DFT results

Task: estimate the r²SCAN0 result for PrPt2 (Fd-3m).
Answer: volume 19 Å³/atom
When PrPt2 (Fd-3m) is measured, the volume is 19.09 Å³/atom (diffraction).

Task: estimate the vdW-DF3-opt2 result for monoclinic perovskite bismuth manganite (C2/c).
Answer: length of lattice vector a 9.545 angstrom, cell parameter along the b axis 5.527 angstrom, cell length c 9.673 angstrom and β angle 108.53 degrees
Experimentally, it has a = 9.569, b = 5.602, c = 9.879 Å (single crystal, 4.8 K, single-crystal X-ray diffraction, on the paper's own axes).

Task: estimate the optB86b-vdW result for eta-carbide-type Ni2Ti4O.
Answer: volume 13 Å³/atom
Experimentally, it has a volume of 12.98 Å³/atom (diffraction).

Q: What does rVV10 give for CdEuGeS4 (Ama2)?
A: The E_f is -1.0 eV atom⁻¹.

Task: estimate the MS2 result for Hg3Se2Br2 (C2/m).
Answer: E_f -0.4 eV atom⁻¹

Task: estimate the PBE+D3 result for orthopyroxene manganese metagermanate (remark: D3 may have made this false; in its own antiferromagnetic order).
Answer: magnetic moment per atom 0.0 μ_B/atom

Q: What does vdW-DF-cx give for pyrite-type nickel diselenide?
A: The magnetic moment per atom is 0.0 μ_B/atom.

Q: What does r²SCAN0 give for brucite (magnesium hydroxide)?
A: The static dielectric constant is 7.
Measurements on Mg(OH)2 (P-3m1) find a static permittivity of 8.9 (brucite).

Task: estimate the DFT-PBEsol result for Ce15B8N25 (R-3c).
Answer: length of lattice vector a 13.952 angstrom and cell length c 20.646 angstrom
Measurements on Ce15B8N25 (R-3c) find a = 14.5, c = 21.155 Å (diffraction).

Q: What does LDA, Reuss's bound, as under hydrostatic pressure give for NiSO4·H2O (C2/c)?
A: The bulk modulus K is 76 GPa.
Experiment gives it a bulk modulus of 60 GPa (monoclinic kieserite type (alpha), high-pressure crystallography).

Q: What does PBE+D3 give for EuRu4Sb12 (europium ruthenium antimonide) (Im-3)?
A: The longitudinal acoustic velocity (vL) is 4.46 km s⁻¹, the shear wave velocity is 2.39 km s⁻¹ and the T_Debye is 275 K.
In the lab, EuRu4Sb12 (Im-3) shows a Debye temperature of 262 K (filled skutterudite, single crystal, calorimetric, with separate Einstein mode).

Task: estimate the DFT (LDA) result for cubic double perovskite TaYbBa2O6.
Answer: magnetic moment per atom 0.1 μ_B/atom

Q: What does r²SCAN+D3 give for Na3Li(SO4)2·6H2O (R3c)?
A: The elastic constant C33 is 62.0 GPa, the elastic constant C44 is 15.3 GPa and the elastic constant C66 is 17.6 GPa.

Task: estimate the vdW-DF3-opt2 result for CsBi3Se5 (Pnma).
Answer: length of lattice vector a 22.496 angstrom, cell parameter along the b axis 4.162 angstrom and cell length c 12.450 angstrom
Measurements on it find a = 22.74, b = 4.171, c = 12.472 Å (293 K, diffraction, on the paper's own axes).

Q: What does DFT (LDA) give for Cd4As2I3 (Pa-3)?
A: The length of lattice vector a is 12.778 angstrom.
As measured, Cd4As2I3 (Pa-3) has a = 12.993 Å (diffraction).

Q: What does PBE0 give for PbVO3Cl (Pnma)?
A: The length of lattice vector a is 10.481 angstrom, the cell parameter along the b axis is 5.261 angstrom and the cell length c is 7.412 angstrom.
In the lab, it shows a = 10.022, b = 5.288, c = 7.171 Å (single crystal, 153 K, single-crystal X-ray diffraction, on the paper's own axes).